DFT results

formula & space group & case & theory & remark & result & expt. \\
\hline
ordered Ga$_{0.5}$Al$_{0.5}$N & I-42d, no. 122 & +0.8% equibiaxial strain in (100) & PBEsol on HSE06 bands with spin–orbit coupling & doubtful & hole mobility at 300 K (mean over directions) 48.16 cm²/(V s); hole mobility at 300 K (in the strained plane, on average) 47.02 cm²/(V s); hole mobility at 300 K (normal to the strained plane) 50.44 cm²/(V s) & Ga0.5Al0.5N (alloy, wurtzite, P63mc): hole mobility = 2.7 cm²/(V s) (film, 2.2e+17 carriers per cm³, p-type, Mg-doped, on AlN/sapphire template) \\
2H-Se$_2$W & P6$_3$/mmc, no. 194 & under 1.5 GPa & PBEsol on HSE06 bands with spin–orbit coupling & - & hole mobility at 300 K (mean over directions) 555.6 cm²/(V s); hole mobility at 300 K (in the basal plane) 651.2 cm²/(V s); hole mobility at 300 K (along c) 364.4 cm²/(V s) & Se2W (P63/mmc): hole mobility = 200 cm²/(V s) (single crystal, 1e+17 carriers per cm³, p-type, as-grown), hole mobility = 178 cm²/(V s) (4.3e+16 carriers per cm³, in the basal plane, 295 K, Hall mobility, van der Pauw Hall effect), hole mobility = 80 cm²/(V s) (1e+16 carriers per cm³, 295 K, Hall mobility, Hall coefficient and conductivity) \\
NNb & I4$_1$md, no. 109 & -2.4% equibiaxial strain in (001) & PBEsol on HSE06 bands with spin–orbit coupling & - & hole mobility at 300 K (mean over directions) 361.4 cm²/(V s); hole mobility at 300 K (in the strained plane, on average) 464.5 cm²/(V s); hole mobility at 300 K (normal to the strained plane) 155.1 cm²/(V s) & - \\
InN & F-43m & - & PBEsol on HSE06 bands with spin–orbit coupling & doubtful & hole mobility at 300 K (mean over directions) 98.10 cm²/(V s); hole mobility at 300 K (along the stress) 98.10 cm²/(V s) & InN (wurtzite, P63mc): hole mobility = 30 cm²/(V s) (300 K) \\